Computed values

We ran DFT (r2SCAN) on PuCm6O12 in No. 148 and found that its V/N is 15.2 Å^3/atom.
When Ba8NiIn2 in No. 12 is calculated with DFT (r2SCAN), the V/N is 50.9 Å^3/atom.
We ran DFT (r2SCAN) on Sc2RhAl8 in P4/mmm and found that its V/N is 17.0 Å^3/atom.
When LaPd5Ag2 in I4/mmm is calculated with DFT (r2SCAN), the V/N is 17.3 Å^3/atom.
We ran r2SCAN+rVV10 on TlGaGeTe3 in Cmcm and found that its V/N is 30.0 Å^3/atom.
We ran DFT (r2SCAN) on UAl3 in No. 221 and found that its V/N is 19.7 Å^3/atom. As measured, it has a volume of 19.23 Å³/atom (diffraction).
We ran DFT (r2SCAN) on Rb3Rh2H9 in P63/mmc and found that its V/N is 16.3 Å^3/atom.
We ran r2SCAN+rVV10 on Rb2LiUSe4 in No. 10 and found that its V/N is 29.2 Å^3/atom.